DFT results

Task: estimate the rMS-RPBEl result for SrS<sub>2</sub> (#140).
Answer: computed band gap 1.84 eV
As measured, SrS2 (C2/c) has a band gap of 2.47 eV (nanostructure, diffuse reflectance).

Q: What does r2SCAN give for Hg4Ag3 (I4/mmm)?
A: The energy of formation is 0.06 eV/atom.
Measurements on Hg4Ag3 (phase not stated) find a formation enthalpy of -1.3 kJ/mol.

Q: What does r2SCAN+SOC give for InPd2Ga (Cmcm)?
A: The density of states within about 0.2 eV of the Fermi level is 0.310 states/eV per atom.

Q: What does PBEsol give for FeIr<sub>3</sub> (#139)?
A: The energy of formation is -0.04 eV/atom.

Q: What does optB86b-vdW give for TaSi (#141) (with the lattice vectors of TaAl)?
A: The density of states within about 0.2 eV of the Fermi level is 0.770 states/eV per atom and the mean Fermi velocity is 4.297 10⁵ m/s.

Task: estimate the MGGAC result for LiScAuAl (F-43m).
Answer: mean electron mass 0.76 m_e

Task: estimate the LDA result for Sr2GeI6 (R-3m).
Answer: volume 38.7 Å³/atom

Q: What does HSE06 give for Nb<sub>3</sub>Ru (#223)?
A: The density of states within about 0.2 eV of the Fermi level is 0.560 states/eV per atom.

Q: What does r2SCAN give for Sr2AuBiO6 (C2/m)?
A: The lattice constant a is 11.36 Å, the lattice constant b is 5.587 Å, the lattice constant c is 5.154 Å, the density is 7.431 g/cm³, the mean distance to the nearest neighbour is 2.095 Å and the β of the conventional cell is 112.3 °.

Task: estimate the AM05 result for ordered HgSe<sub>0.75</sub>S<sub>0.25</sub> (#38).
Answer: volume 29.0 Å³/atom

Q: What does r2SCAN give for InHCl (I4/mmm)?
A: The energy of formation is -0.63 eV/atom.

Task: estimate the HSE06 result for KAuSe (#63).
Answer: computed band gap 2.76 eV

Q: What does r2SCAN give for WNi<sub>2</sub>Al (#123)?
A: The resistivity times mean free path, ρλ (in the basal plane) is 5.745 10⁻¹⁶ Ω m² and the resistivity times mean free path, ρλ (along c) is 9.808 10⁻¹⁶ Ω m².

Task: estimate the TM result for CaAgP (#194).
Answer: computed smallest direct gap 0.303 eV

Task: estimate the r2SCAN+SOC result for GdCo<sub>2</sub>IrPt<sub>2</sub> (#74).
Answer: density of states within about 0.4 eV of the Fermi level 0.889 states/eV per atom, largest spin moment on one atom 6.707 μB and largest orbital moment on one atom, in size 0.102 μB

Q: What does HSE06 give for MgAg2SiSe4 (I-42m) (+3% uniaxial strain along [001])?
A: The mean transverse strain is -1.136 %.

Task: estimate the PBEsol result for AsBaCaIn2P (C2/m) (keeping the BaCaAg2AsP lattice).
Answer: density of states within about 0.4 eV of the Fermi level 0.346 states/eV per atom

Task: estimate the HSE06 result for B<sub>5</sub>PAs<sub>2</sub>Sb<sub>2</sub> (#44).
Answer: energy of formation 0.07 eV/atom

Q: What does PBEsol give for HgZnPb<sub>2</sub>As<sub>4</sub> (#82)?
A: The density of states within about 0.2 eV of the Fermi level is 0.117 states/eV per atom.

Q: What does HSE06+BSE give for θ-Al2O3 (C2/m) (-1.5% uniaxial strain along [010])?
A: The binding energy of the lowest direct exciton is 0.559 eV, the energy of the lowest bright exciton is 6.401 eV and the refractive index at 589 nm with excitons is 1.771.
Experiment gives unstrained Al2O3 (R-3c) an exciton binding of 0.13 eV (from a model of the critical points, by vacuum ultraviolet spectroscopy). Experiment gives unstrained Al2O3 (sapphire, R-3c) a refractive index of 1.7 (infrared window).

Q: What does rigid-ion Morse (force field) give for rock-salt SrO (uniaxial strain ε = -2.4% along [111])?
A: The energy relative to the unstrained cell is 2.242 meV/atom and the uniaxial stress, positive in tension is -1.699 GPa.

Task: estimate the r2SCAN result for PbCd<sub>2</sub>SSe<sub>2</sub> (#156).
Answer: mean electron mass 0.21 m_e

Q: What does PBEsol give for Ba<sub>2</sub>CoIr<sub>3</sub>Cu<sub>2</sub> (#6)?
A: The energy of mixing from BaIr2Cu and BaCo2Cu in the R3m structure is -22.99 meV/atom, the Poisson's ratio (Hill average) is 0.318, the longitudinal speed of sound in a polycrystal is 3.711 km/s, the transverse speed of sound in a polycrystal is 1.919 km/s and the elastic Debye temperature is 229.7 K.

Q: What does PBEsol give for Ti2MnFeRu4 (I4/mmm)?
A: The density of states within about 0.2 eV of the Fermi level is 0.719 states/eV per atom, the spin polarisation near the Fermi level is 19.29 %, the shear modulus (Hill average) is 115.7 GPa, the Young's modulus (Hill average) is 298.3 GPa, the elastic constant C11 is 362.2 GPa and the elastic constant C12 is 167.3 GPa.